| crystal | symmetry | case | theory | result | lab value |
|---|---|---|---|---|---|
| GeHfO4 | P-421m | - | SevenNet-0 (machine-learned potential) | average volume per atom 11 A^3/atom | GeHfO4 (I41/a): volume 10.34 Å³/atom (diffraction) |
| Al4S2SeTe | - | sheet | DFT-PBEsol | harmonic average of the effective mass of holes over crystal directions 0.233 m_e | - |
| anatase O2Ti | - | - | HSE03 | calculated band gap 3.3 eV | band gap 3.2 eV (anatase, bulk value) |
| Ba2NbO6Sc | Pmm2 | - | rSCAN | calculated lowest direct bandgap 1.696 eV | - |
| CaO6PbTi2 | P4mm | - | MACE-MPA-0 (machine-learned potential) | average volume per atom 14 A^3/atom | - |
| GaLaO3 | Imma | +1.5% biaxial strain parallel to (010) | DFT-PBEsol | average volume per atom 12 A^3/atom | unstrained GaLaO3 (Pnma): volume 11.74 Å³/atom (diffraction) |
| AlGaO6Sc2 | Cm | +2.4% biaxial strain parallel to (010) | DFT-PBE | CBM effective mass 0.54 m_e | - |
| Ge4SSe3 | Pm | at 1 GPa | DFT-HSE06 | calculated band gap 1.2 eV | GeS0.25Se0.75 (alloy, Pnma): band gap 1.27 eV (nanostructure, diffuse reflectance) |